Calculated properties

SevenNet-0 (machine-learned potential) predicts that Li2HgGeS3Se in Cc has an average volume per atom of 23.2 A^3/atom. HSE gives Hf6ZnBi2 in P-62m an average volume per atom of 22.0 A^3/atom. rigid-ion Morse (force field) gives Sr2GeO4 in Fddd (-0.8% [100] uniaxial strain) an average volume per atom of 16.6 A^3/atom. AM05 gives AuPd2CuSn2 in P3m1 an average volume per atom of 16.6 A^3/atom. r²SCAN predicts that NiZn2Cu5 in Pmmm has an average volume per atom of 11.8 A^3/atom. r2SCAN+D3(BJ) gives TaW2ReS8 in Cm an average volume per atom of 18.0 A^3/atom. r2SCAN+rVV10 predicts that TiSn2PtS8 in Cm (at 4 GPa) has an average volume per atom of 19.3 A^3/atom. SG4 predicts that MoP2 in Cmc21 ((001) in-plane biaxial strain of +1.6%) has an average volume per atom of 14.5 A^3/atom. GGA-PBEsol gives Ti3O in R32 (external pressure of 2 GPa) an average volume per atom of 13.1 A^3/atom. Measurements on Ti3O (P-31c) at ambient pressure find a volume of 13.72 Å³/atom (diffraction). GGA-PBEsol predicts that AgCuAl2S4 in I-42m (+0.5% biaxial strain in the (001) plane) has an average volume per atom of 19.4 A^3/atom. GGA-PBEsol gives Na2Al2As3 in P21/c an average volume per atom of 22.4 A^3/atom. Experiment gives Na2Al2As3 (P21/c) a volume of 22.70 Å³/atom (diffraction). PET-MAD-S 1.6 (machine-learned potential) gives MgAu2Ga in Fm-3m (+2.4% biaxial strain in the (001) plane) an average volume per atom of 17.0 A^3/atom. In the lab, unstrained MgAu2Ga (P63/mmc) shows a volume of 17.91 Å³/atom (297 K, diffraction).